First-principles data

Compound; Space group; System; experimental value; Theory; Average volume per atom [Å3/atom]
LiAg2NbSe3S; Cm; -; -; optB88-vdW; 29.0
LaPdSb; F-43m, No. 216; -; -; GGA-PBEsol; 25.6
Ga2NAs; R3m; at 12 GPa; -; SCAN; 15.2
BaTiN2; P4/nmm, No. 129; -; -; MS1; 16.1
Ti6O; P-31m, No. 162; -; volume = 15.43 Å³/atom (diffraction); r²SCAN; 15.2
LaZr2Ir2; I4/mmm, No. 139; under 2 GPa pressure; -; HSE; 22.3
Hf4N2AsSb; P-6m2; -; -; r²SCAN; 16.0
Sr6Te5Se; C2/m; -; -; r²SCAN; 36.5
ScCuAl2; C2/m, No. 12; -; -; optPBE-vdW; 16.6
Hf3InN4; Pm-3m, No. 221; -; -; r²SCAN; 12.0
NaCd2AlS4; I-42m, No. 121; -; -; rSCAN; 23.9
TiMoSi2C4; P3m1, No. 156; under 8 GPa pressure; -; vdW-DF2; 11.9
CoGa2Se4; I-42m, No. 121; (001)-plane biaxial strain: +0.75%; -; HSE; 24.4
tantalum disilicide (TaSi2); Cmcm, No. 63; -; TaSi2 (P6422): volume = 14.47 Å³/atom (diffraction); r²SCAN; 14.9
Au2MgSiO4; C2/m, No. 12; -; -; r²SCAN; 11.3
CuCoO2 delafossite; -; -; volume = 10.05 Å³/atom (diffraction); SG4; 9.7
CaMg2AsP; P3m1; 1 + 1 superlattice; -; PET-MAD-S 1.6 (machine-learned potential); 22.4
Cs2RbTlCl4; I4/mmm; +1% uniaxial strain along [001]; -; HSE; 40.1
Ag3NO3S; R3c, No. 161; -; Ag3NO3S (P213): volume = 15.58 Å³/atom (diffraction); HSE; 15.0
Pt5S3Se5Te2; P3m1, No. 156; under 2 GPa pressure; -; optB88-vdW; 21.1
ScAlN2; P4/mmm, No. 123; (001)-plane biaxial strain: +2.4%; -; GGA-PBEsol; 10.3
SnSTe; I212121, No. 24; -2% [100] uniaxial strain; -; r²SCAN; 34.9
Si3C2Ge; I-4m2, No. 119; (100)-plane biaxial strain: -1.5%; -; HSE; 13.0
AcRhH6; R-3m, No. 166; -; -; revTPSS; 9.8